LDA predicts that Cs2Nb2I3Br3 (space group Amm2) (+1% biaxial strain in the (001) plane) (remark: without LO-TO splitting) has a highest-frequency Γ mode without LO–TO splitting of 294 cm⁻¹.

PBE+D3(BJ) gives tetragonal AgAlH4 (space group I41/a, tetragonal) (using the NaAlH4 cell parameters) (remark: without LO-TO splitting) a highest-frequency Γ mode without LO–TO splitting of 1558 cm⁻¹.

PET-OMat-S (machine-learned potential) predicts that trigonal PdFe2 (space group P-3m1, trigonal) (remark: without LO-TO splitting) has a highest-frequency Γ mode without LO–TO splitting of 244 cm⁻¹.

PET-OMat-S (machine-learned potential) gives tetragonal Co2NiFe (space group I4/mmm, tetragonal) (remark: without LO-TO splitting) a highest-frequency Γ mode without LO–TO splitting of 263 cm⁻¹.

PBE gives tetragonal Cd2ZnSSe2 (space group I-4m2, tetragonal) (remark: without LO-TO splitting) a highest-frequency Γ mode without LO–TO splitting of 256 cm⁻¹.

Measurements on SiO2 (P3221) find a highest zone-centre phonon of 1157 cm⁻¹ (1.5 K, infrared reflectivity fit). PBEsol gives α-quartz SiO2 (remark: without LO-TO splitting) a highest-frequency Γ mode without LO–TO splitting of 1140 cm⁻¹.

PBEsol gives ThPt3 (space group Pm-3m) (remark: without LO-TO splitting) a highest-frequency Γ mode without LO–TO splitting of 149 cm⁻¹.

MACE-MPA-0 (machine-learned potential) gives tetragonal RhNiAl2 (space group P4/mmm, tetragonal) (remark: without LO-TO splitting) a highest-frequency Γ mode without LO–TO splitting of 367 cm⁻¹.

In experiments on unstrained Si3N4 (beta, P63/m), the highest zone-centre phonon is 1045 cm⁻¹ (ceramic, 300 K, micro-Raman). PET-OMAD-S (machine-learned potential) predicts that willemite-II Si3N4 (+2% strain applied along the [111] axis) (remark: without LO-TO splitting) has a highest-frequency Γ mode without LO–TO splitting of 903 cm⁻¹.

SevenNet-0 (machine-learned potential) gives monoclinic Sn3GeSi2N8 (space group Pm, monoclinic) (remark: without LO-TO splitting) a highest-frequency Γ mode without LO–TO splitting of 894 cm⁻¹.

r2SCAN gives Al3As2Sb (space group I-4m2) (+1% biaxial strain in the (001) plane) (remark: without LO-TO splitting) a highest-frequency Γ mode without LO–TO splitting of 368 cm⁻¹.

MACE-MPA-0 (machine-learned potential) predicts that AlB2-type ThNi2 (using the ThCu2 cell parameters) (remark: without LO-TO splitting) has a highest-frequency Γ mode without LO–TO splitting of 121 cm⁻¹.

PET-MAD-S 1.6 (machine-learned potential) gives rhombohedral TaSi4C5 (space group R3m, rhombohedral) (remark: without LO-TO splitting) a highest-frequency Γ mode without LO–TO splitting of 869 cm⁻¹.

LDA gives orthorhombic TiSiO4 (space group Cmmm, orthorhombic) ((001) biaxial strain, ε = -1.5%) (remark: without LO-TO splitting) a highest-frequency Γ mode without LO–TO splitting of 900 cm⁻¹.

SevenNet-l3i5 (machine-learned potential) gives tetragonal Ba2ZrPbO6 (space group P4/mmm, tetragonal) (+2.4% biaxial strain parallel to (001), zero out-of-plane strain) (remark: without LO-TO splitting) a highest-frequency Γ mode without LO–TO splitting of 625 cm⁻¹.

PBEsol predicts that monoclinic CuCrOS (space group Pm, monoclinic) (remark: without LO-TO splitting) has a highest-frequency Γ mode without LO–TO splitting of 557 cm⁻¹.